formula  symmetry  case  theory  remark  result  lab value
tetragonal rutile SnO2  -  -  PBEsol on HSE06 bands + SOC  -  orientation-averaged electron mobility at 300 K 376.7 cm2/V·s; μ_n (⊥ c, T = 300 K) 324.2 cm2/V·s; mobility of electrons parallel to the c axis at T = 300 K 481.6 cm2/V·s  electron mobility = 260 cm²/(V s) (single crystal, undoped), electron mobility = 240 cm²/(V s) (rutile, highest reported, undoped), electron mobility = 240 cm²/(V s) (rutile, single crystal, 300 K, Hall mobility)
BaAuIn  P-6m2  on the lattice of BaPdIn  PET-MAD-S 1.6 (machine-learned potential)  -  lowest optical phonon frequency at Γ (imaginary shown as negative) 56.46 cm-1  -
La4SnGe3  Cm  -3% biaxial strain in the (010) plane  hybrid DFT (HSE06)  -  volume per atom 27.1 A^3/atom  -
TaGaOCl4  C2  -  rVV10  -  lowest optical phonon frequency at Γ (imaginary shown as negative) 14.93 cm-1  -
TiNb2Co  Imm2  -  PBEsol+DMFT  -  largest persistent d-electron local moment in the paramagnet 0.523 μ_B; largest instantaneous d-shell moment m_inst 1.773 μ_B; m*/m_band 1.482  -
Mg3Hf4Zr2  P-1  at 3 GPa  HISS  -  volume per atom 22.3 A^3/atom  -
KC  P-62m  -  hybrid DFT (HSE06)  -  calculated band gap E_g 4.91 eV  -
SnSi9  Imm2  -  PET-OMAD-S (machine-learned potential)  -  volume per atom 21.2 A^3/atom  -
rhombohedral BaTiO3  R3m  +1.5% uniaxial strain along [11-20]  DFT (r2SCAN)  without LO-TO splitting  highest-frequency Γ mode without LO–TO splitting 550 cm-1  unstrained BaTiO3 (R3m): highest zone-centre phonon = 522 cm⁻¹ (single crystal, Raman scattering)
CsRb2As  Fm-3m  -  MS2  -  formation energy -0.26 eV per atom  -
Ag2AlAsS4  P1  -  PET-MAD-S 1.6 (machine-learned potential)  without LO-TO splitting  highest-frequency Γ mode without LO–TO splitting 491 cm-1  -
Ge3C  R-3m  +2.4% biaxial strain in the (0001) plane  GFN1-xTB (tight binding)  without LO-TO splitting  highest-frequency Γ mode without LO–TO splitting 540 cm-1  -
CaZn2SeO6  R3  -  DFT (r2SCAN)  -  lowest optical phonon frequency at Γ (imaginary shown as negative) 102.1 cm-1; orientationally averaged electronic relative permittivity ε_r,∞ 3.974; mean long-wavelength refractive index 1.994; refractive index difference n_e − n_o -0.042  -
RuS2  P4_2/mnm  -  MACE-MPA-0 (machine-learned potential)  -  lowest optical phonon frequency at Γ (imaginary shown as negative) 58.85 cm-1  -
Ca6Se3Te2S  C2/m  -  MACE-MPA-0 (machine-learned potential)  -  formation energy -1.91 eV per atom  -
Cd4Zn2Se3STe2  C2  -  Stillinger-Weber (force field)  -  volume per atom 27.4 A^3/atom  -
PtAgCuAl3  Pmm2  -  DFT (r2SCAN)  -  D(E) averaged from about 0.2 eV below to about 0.2 eV above E_F 0.370 states/eV per atom; direction-averaged ω_p 7.052 eV; (ρλ)_avg over directions 9.669 10⁻¹⁶ Ω m²  -
InAlGa2As4  Amm2  -  hybrid DFT (HSE06)  -  density 4.968 g/cm³; ⟨d_NN⟩ 2.480 Å; lattice parameter a 4.092 Å; b-axis lattice constant 8.184 Å; c-axis lattice parameter 11.60 Å; mean bond length at the Al site for 4-fold coordination 2.489 Å  -
TaSnSe2  P-6m2  -1.5% uniaxial strain along [1-100]  r2SCAN+SOC  -  D(E) averaged from about 0.2 eV below to about 0.2 eV above E_F 0.383 states/eV per atom; mean Fermi velocity ⟨v_F⟩ 5.364 10⁵ m/s  -
InAl2P2Sb  Cm  -  B1WC  -  calculated smallest direct gap 1.836 eV  -
Ti2ZnGe3  Amm2  +2% biaxial strain in the (100) plane  HSE12s  -  calculated band gap E_g 0.00 eV  -
RbO  Immm  -  hybrid DFT (HSE06)  -  volume per atom 22.6 A^3/atom  -
In3AlN3Sb  Cm  -  hybrid DFT (HSE06)  doubtful  calculated band gap E_g 0.21 eV  -
CaGa3Al  I4mm  at 8 GPa  AM05  -  calculated band gap E_g 0.00 eV  -
BaCu2HfS4  I222  -2.4% uniaxial strain along [100]  DD-RSH-CAM  -  calculated smallest direct gap 3.261 eV  -
KZrF5  Immm  -1.5% biaxial strain in the (001) plane  r2SCAN+SOC  -  strain-induced change in total energy 3.359 meV atom⁻¹; half-trace of the in-plane stress tensor (compression negative) -1.861 GPa  -
HfB  P2_1/m  -  DFT (LDA)  -  D(E) averaged from about 0.4 eV below to about 0.4 eV above E_F 0.545 states/eV per atom  -
In3Al2P2As3  Imm2  +1.5% shear strain between [100] and [001]  MS0  -  calculated band gap E_g 1.10 eV  -
In3Al2SbS6  C2/m  -  PET-MAD-S 1.6 (machine-learned potential)  -  volume per atom 22.0 A^3/atom  -
MgScNS  P4/mmm  -  hybrid DFT (HSE06)  -  volume per atom 14.3 A^3/atom  -
pyrite-type PtSb2  -  -  DFT (r2SCAN)  -  lattice parameter a 6.503 Å; density 10.59 g/cm³; ⟨d_NN⟩ 2.697 Å; shortest bond length from Sb to its first coordination sphere 2.697 Å; distance from Sb to its farthest first-shell neighbor 2.807 Å  a = 6.43 Å (powder X-ray diffraction with silicon standard), density = 10.91 g/cm³ (geversite, pyrite type)
ScS  P-6m2  on the lattice of ScSe  DFT (r2SCAN)  -  basal-plane ρλ 9.410 10⁻¹⁶ Ω m²; ρ × λ parallel to the c axis 13.78 10⁻¹⁶ Ω m²  -